First-principles data

Formula & Space group & Case & lab value & Method & Remark & Result \\
\hline
trigonal IrNi$_{3}$Ag$_{6}$Al$_{2}$ & P3m1 & - & - & AM05 & - & computed E$_{gap}$ 0.00 eV \\
orthorhombic Cs$_{3}$NbO$_{4}$ & Imm2 & -1.5% biaxial strain parallel to (001) & - & HSE06 & - & d$_{max}$ from Cs to its first coordination shell 3.063 angstrom; strain along the (001) plane normal 1.035 % \\
Nb5WCr4 & P4/mmm & - & - & PET-OMat-S (machine-learned potential) & - & mean atomic volume 15.4 A^3/atom \\
rhombohedral Fe$_{4}$CoPb$_{2}$ & R$\bar{3}$m & - & - & PBEsol+DMFT & - & computed E$_{gap}$ 0.00 eV \\
orthorhombic CsAlTe$_{2}$ & Ama2 & - & - & TPSS & - & computed E$_{gap}$ 2.38 eV \\
Ti5Ga2N3 & R-3m & - & - & r²SCAN & - & mean atomic volume 12.2 A^3/atom \\
antipolar orthorhombic ZrO$_{2}$ & - & +3% shear deformation between [010] and [001] & - & r²SCAN & - & harmonic mean of the directional hole effective masses 2.196 m₀; E$_{strain}$ 4.062 meV atom⁻¹; shear stress σ$_{s}$ 3.812 GPa \\
trigonal Fe$_{9}$Al$_{2}$Ga & P$\bar{3}$m1 & - & - & MACE-MPA-0 (machine-learned potential) & - & formation energy -0.15 eV per atom \\
tetragonal Ir$_{2}$NiSn & P4/mmm & - & - & AM05 & without LO-TO splitting & highest phonon wavenumber at q = 0 (without LO–TO splitting) 227 cm^-1 \\
orthorhombic InSb & Cmcm & -0.5% biaxial strain parallel to (010) & unstrained InSb (F-43m): volume 34.12 Å³/atom (diffraction) & GGA-PBEsol & - & mean atomic volume 26.8 A^3/atom \\
cubic ZrFeRu$_{4}$ & F$\bar{4}$3m & - & - & SevenNet-0 (machine-learned potential) & - & shear modulus (VRH average) 11.85 GPa; Young's modulus (Voigt–Reuss–Hill average) 34.93 GPa; stiffness matrix element C11 242.1 GPa; stiffness matrix element C12 212.8 GPa; stiffness matrix element C44 10.29 GPa; ν$_{VRH}$ 0.474 \\
tetragonal HfPd & P4/nmm & +3% biaxial strain parallel to (110) & - & r²SCAN & - & a 3.419 angstrom; c lattice constant 6.467 angstrom; crystal density 12.53 g cm⁻³; avg. NN distance r$_{NN}$ 2.720 angstrom; shortest Hf–neighbor distance in the first coordination shell 2.720 angstrom; d$_{max}$ from Hf to its first coordination shell 3.419 angstrom \\